DFT results

ordered Ta0.5Nb0.5AsP (#8), +1% uniaxial strain along [001] by DFT (PBEsol) → atomic volume 16.7 Å^3/atom
ordered InGa0.5Al0.5O3 (#187), -0.75% biaxial strain in the (0001) plane by PET-OMat-S (machine-learned potential) → atomic volume 11.5 Å^3/atom
MoN3W2 (#187), -2% uniaxial strain along [1-100] by DFT (PBEsol) → atomic volume 10.0 Å^3/atom
Bi3Sb (#8), +2.25% uniaxial strain along [100] by MACE-MPA-0 (machine-learned potential) → atomic volume 36.2 Å^3/atom
wurtzite zinc(II) oxide (#186), +1.5% uniaxial strain along [11-20] by DFT (PBE) → atomic volume 12.5 Å^3/atom; vs lab value: unstrained ZnO (P63mc): volume 11.90 Å³/atom (293 K, diffraction)
calcium metaniobate (CaNb2O6) (#60) by PET-MAD-S 1.6+D3(BJ) (machine-learned potential) → atomic volume 12.4 Å^3/atom; vs lab value: volume 12.41 Å³/atom (diffraction)
rock salt lithium bromide (#225), at 0.5 GPa by DFT (r2SCAN) → atomic volume 20.0 Å^3/atom; vs lab value: LiBr (Fm-3m) at ambient pressure: volume 20.81 Å³/atom (diffraction)
ordered WSe1.75Te0.25 (#156) by SevenNet-0+D3(BJ) (machine-learned potential) → atomic volume 20.7 Å^3/atom
GeTe2Zn (#140) by DFT (PBEsol) → atomic volume 24.8 Å^3/atom
trigonal tellurium (#152) by PBEsol+D4 → atomic volume 30.8 Å^3/atom; vs lab value: volume 33.99 Å³/atom (diffraction)
rutile GeO2 (P42/mnm) by DFT (PBEsol) → atomic volume 9.5 Å^3/atom; vs lab value: volume 9.22 Å³/atom (diffraction)
NaMg4LaSb4 (P2/m) by DFT (PBEsol) → atomic volume 28.5 Å^3/atom
As2OSi2 (#36), -1.5% biaxial strain in the (100) plane by DFT (PBEsol) → atomic volume 19.2 Å^3/atom
ordered Ta0.5Nb0.5N (#10) by DFT-LDA → atomic volume 10.4 Å^3/atom
ordered Sn0.25Si0.75C (#215), -0.5% biaxial strain in the (111) plane by DFT (PBE) → atomic volume 11.7 Å^3/atom
beta-brass (CuZn) (#221) by DFT (r2SCAN) → atomic volume 12.5 Å^3/atom; vs lab value: volume 12.77 Å³/atom (diffraction)